DFT results

- Al5As4Sb (I-4, No. 82), +2.25% uniaxial strain along [001]: GFN1-xTB (tight binding) energy relative to the unstrained cell 1.678 meV/atom, uniaxial stress, positive in tension 1.103 GPa
- hcp Ni (P63/mmc), +1.5% uniaxial strain along [0001]: WC theoretical band gap 0.00 eV; vs experimental value: unstrained Ni (Fm-3m): band gap = 0 eV (a metal, no gap)
- Co2Zn2CdSn (Amm2): r²SCAN density 7.928 g/cm³, mean distance to the nearest neighbour 2.507 Å, lattice constant a 4.181 Å, lattice constant b 5.473 Å, lattice constant c 8.782 Å, mean distance from the Cd site to its 6 nearest neighbours 2.638 Å
- Ca2LaYCu2Se6 (Pm, No. 6): HSE06 mean distance from the Y site to its 6 nearest neighbours 2.869 Å
- CSe2 (Pnma, No. 62): MVS hole mass (harmonic mean over directions) 1.192 m_e
- Sc2PAs (P63/mmc): PBEsol bulk modulus 98 GPa
- MgCdHgS3 (C2221, No. 20): r²SCAN volume 24.6 Å³/atom
- wurtzite ZnPo, +2% biaxial strain in the (0001) plane: r2SCAN0 volume 32.2 Å³/atom; vs experimental value: unstrained ZnPo (F-43m): volume = 31.39 Å³/atom (diffraction)